Computed values

formula; space group; case; functional; remark; atomic volume [Å3/atom]; measured
orthorhombic K4SiGeP4; I222; -; SevenNet-0 (machine-learned potential); -; 28; -
tetragonal SnHfSc; P4/nmm; -; PET-OMat-S (machine-learned potential); -; 23; -
orthorhombic YLaSe3; Pnma; -; GGA-PBEsol; -; 27; -
ZrTa5; Cmmm; -; GGA-PBEsol; -; 18; -
rhombohedral AlGa3InN5; R3m; -; PET-OMat-S (machine-learned potential); -; 12; -
cubic Au5Sr; F-43m; -; r²SCAN+rVV10; -; 20; Au5Sr (P6/mmm): volume 21.10 Å³/atom (diffraction)
tetragonal CdPb4Se5; I4/m; -; GFN1-xTB (tight binding); -; 26; -
tetragonal Ca2OTe; P4/nmm; -; DFT-LDA; -; 21; -
tetragonal Mn2GeS4; I-42m; -; SevenNet-l3i5 (machine-learned potential); doubtful: it relaxed to a cell whose proportions differ from the given one's by over 8%; 24; Mn2GeS4 (Pnma): volume 20.55 Å³/atom (diffraction)
trigonal Al2Pt2LaMg; P-3m1; -; SevenNet-l3i5 (machine-learned potential); -; 20; -
trigonal Ga3Sr3Ge2SbO14; P321; +1.5% (0001) biaxial strain; r²SCAN; -; 14; -
tetragonal Cd2SSe; I41/amd; -; HISS; -; 21; -